Calculated properties

the potassium bismuth oxide K3BiO3 (space group P2_13) (-0.75% biaxial strain in the (111) plane) was studied in DFT-PBEsol, where its atomic volume equals 21 Å^3/atom.
ordered InP0.75As0.25 (space group R3m) (+2% biaxial strain in the (0001) plane) was studied in DFT-PBEsol, where its E_strain equals 8.230 meV atom⁻¹ and its average in-plane stress (tensile positive) equals 2.469 GPa.
Within DFT-PBE, HfMnZn (space group Ama2) is found to have a magnetic moment per atom of 0.2 μ_B/atom.
ordered Sn0.25Si0.75O2 (space group Pmmm) was studied in CHGNet 0.3.0 (machine-learned potential), where its atomic volume equals 9 Å^3/atom.
Within DFT-PBE, ordered Ge0.4Si0.6C (space group P3m1) (-1.5% biaxial strain in the (0001) plane) is found to have a lattice parameter a of 3.111 Å, a cell parameter along the c axis of 12.98 Å, a density of 4.420 g cm⁻³, an avg. NN distance r_NN of 1.907 Å, a shortest bond length from Ge to its first coordination sphere of 1.931 Å and a longest Ge–X distance (X = first-shell neighbor) of 2.005 Å.
Within MACE-MPA-0+D3(BJ) (machine-learned potential), the lead zirconium titanium oxide Pb3ZrTi2O9 (space group P4/mmm) is found to have an atomic volume of 13 Å^3/atom.
HfCr3N4 (space group Pm-3m) was studied in DFT-PBEsol (remark: not the ground state), where its density equals 8.494 g cm⁻³, its avg. NN distance r_NN equals 2.121 Å, its lattice parameter a equals 4.242 Å and its average nearest-neighbor distance at the 6-coordinate Cr site equals 2.121 Å.
the rubidium hafnium selenide Rb4HfSe4 (space group P-43m) was studied in DFT-PBE (remark: doubtful: it includes the strain energy of another functional's geometry), where its ΔE_f equals -1.2 eV/atom.
FeNiB2 (space group I-4m2) was studied in DFT-PBEsol, where its density of electronic states g(E) within roughly 0.2 eV on either side of the Fermi level equals 0.605 states/eV per atom, its degree of spin polarisation around E_F equals -51.43 % and its highest spin moment of any atom equals 0.969 Bohr magnetons.
the scandium oxide Sc2O3 (space group P-3m1) (+1.2% uniaxial strain along [11-20]) was studied in PET-MAD-S 1.6 (machine-learned potential), where its atomic volume equals 11 Å^3/atom. As measured, unstrained Sc2O3 (Ia-3) has a volume of 11.89 Å³/atom (296 K, diffraction).
CsGaF4 (space group I-4m2) was studied in DFT-PBEsol, where its atomic volume equals 20 Å^3/atom.
Within DFT-r2SCAN, the lead scandium tantalum oxide Pb2ScTaO6 (space group P4/mmm) is found to have an atomic volume of 13 Å^3/atom.
the strontium zirconium tin oxide Sr2ZrSnO6 (space group P4/mbm) was studied in HSE06@PBE, where its calculated E_gap equals 4.3 eV.
HfZrO4 (space group I-4m2) was studied in SevenNet-0+D3(BJ) (machine-learned potential), where its elastic constant C44 equals 24.23 GPa.
the barium hafnium nitride BaHfN2 (space group R3m) was studied in DFT-PBEsol, where its atomic volume equals 19 Å^3/atom.
Within DFT (LDA), an ultrathin sheet of InSbTe3 (remark: doubtful) is found to have a work function φ of 5.3 eV.
Within DFT-PBE, the tungsten cobalt carbide W2CoC2 (space group P4/mbm) is found to have a magnetic moment per atom of 0.0 μ_B/atom.
Within DFT-HSE06, an ultrathin sheet of Ga2Te2Se is found to have a calculated E_gap of 1.3 eV.
An ultrathin sheet of GeSb2SeTe3 was studied in DFT-PBEsol, where its calculated E_g^dir equals 0.469 eV.
delafossite CuTaN2 (space group R-3m) (+2.4% biaxial strain in the (0001) plane, other dimensions held) was studied in DFT-PBE, where its calculated E_gap equals 0.7 eV. In experiments on unstrained CuTaN2 (R-3m), the optical gap is 1.5 eV (powder, diffuse reflectance).
Within MACE-MPA-0 (machine-learned potential), the manganese sulfide MnS2 (space group Fd-3m) is found to have an atomic volume of 19 Å^3/atom. Measurements on MnS2 (Pa-3) find a volume of 18.76 Å³/atom (diffraction).
Within revTPSS, PbSnSTe (space group P4/mmm) is found to have a bulk modulus of 48 GPa.
Within DFT-PBEsol, ordered GaP0.5As0.5 (space group Cm) (+1.6% uniaxial strain along [001]) is found to have a longest Ga–X distance (X = first-shell neighbor) of 2.460 Å and an average Poisson strain of -0.423 %.
H4MnO2Br2 (space group C2/m) (+2% uniaxial strain along [010]) was studied in DFT-PBEsol (remark: not the ground state), where its highest spin moment of any atom equals 4.436 Bohr magnetons, its E_strain equals 0.291 meV atom⁻¹ and its uniaxial normal stress (compression negative) equals 0.420 GPa.
Within DFT-PBEsol, Au2PbPSb (space group Amm2) is found to have a lattice parameter a of 11.93 Å, a cell parameter along the b axis of 3.520 Å, a cell parameter along the c axis of 12.00 Å, a density of 9.934 g cm⁻³, an avg. NN distance r_NN of 2.486 Å and a shortest bond length from Sb to its first coordination sphere of 2.483 Å.
Within DFT-PBE, Hf2ZrMoO8 (space group Pmm2) (remark: doubtful) is found to have an electron band mass of 1.34 mₑ.
Within DFT-PBEsol, rhombohedral LiNbO3 (space group R3c) (at 1.5 GPa) is found to have a lattice parameter a of 5.110 Å, a cell parameter along the c axis of 13.78 Å, a density of 4.726 g cm⁻³, an avg. NN distance r_NN of 1.912 Å, a shortest bond length from Li to its first coordination sphere of 2.030 Å and a longest Li–X distance (X = first-shell neighbor) of 2.229 Å. Experiment gives LiNbO3 (rhombohedral ferroelectric, R3c) at ambient pressure a = 5.153, c = 13.871 Å (hexagonal setting, powder X-ray diffraction). Experiment gives LiNbO3 (trigonal 3m, R3c) at ambient pressure a density of 4.64 g/cm³ (single crystal).
Within HSE06@PBE, GeSi2 (space group P-3m1) (+2% biaxial strain in the (0001) plane) is found to have a calculated E_gap of 1.0 eV.
Within DFT-PBE, wurtzite ZnS (space group P63mc) is found to have a calculated E_gap of 2.1 eV. As measured, it has a band gap of 3.91 eV (2H, 2 K, gap at Gamma).
Within MACE-MPA-0 (machine-learned potential), the hafnium tungsten oxide HfWO4 (space group P4/mmm) (-1.5% uniaxial strain along [001]) is found to have an E_strain of 3.759 meV atom⁻¹ and a uniaxial normal stress (compression negative) of -7.451 GPa.
YPbPI2 (space group P-6m2) was studied in rVV10, where its atomic volume equals 42 Å^3/atom.
Within DFT-r2SCAN, the hafnium titanium nickel silicide HfTi2NiSi4 (space group Pm) (+1.5% biaxial strain in the (100) plane) is found to have an atomic volume of 15 Å^3/atom.